First-principles data

Compound & Symmetry & Case & Method & Remark & Result & measured \\
\hline
Nb4O5S5 & P-1 & - & DFT-r2SCAN & doubtful: it includes the strain energy of another functional's geometry & ΔE$_f$ -1.67 eV/atom & - \\
delta′-Ti2N & I41/amd & - & rev-vdW-DF2 & - & theoretical electronic band gap 0.00 eV & - \\
cubic KTaO$_3$ & Pm-3m, #221 & (111) in-plane biaxial strain of +2.4% & revPBE & doubtful: the result may have an error that comes from the set-up or the analysis & average electron effective mass 0.41 m_e & unstrained KTaO3 (perovskite, Pm-3m): electron mass 0.8 m_e (density-of-states, Seebeck coefficient) \\
tetragonal AlNbO$_4$ & P-4m2, #115 & with the lattice vectors of ScNbO$_4$ & DFT-r2SCAN & - & theoretical direct gap E$_g$,dir 2.132 eV & - \\
orthorhombic Pb$_2$Sn$_2$N$_3$F$_3$ & Pmmm, #47 & - & DFT-PBE & - & ΔE$_f$ -0.51 eV/atom & - \\
orthorhombic Pb$_2$ZrTiO$_6$ & Amm2, #38 & (001) in-plane biaxial strain of -1.5% & DFT-PBE & doubtful & average electron effective mass 0.34 m_e & - \\
hexagonal TiPdGe & P-62m, #189 & - & DFT-r2SCAN & - & average volume per atom 15.5 A^3/atom & volume 15.52 Å³/atom (293 K, diffraction) \\
Sb4Se3S3 & Pmn21 & -2.4% biaxial strain in the (010) plane & PBE+D3(BJ) & - & hole conductivity effective mass (directional harmonic mean) 0.670 m_e; energy difference ΔE with respect to the unstrained lattice 7.943 meV per atom; direction-averaged in-plane stress σ$_{ip}$ (positive for tension) -2.127 GPa & - \\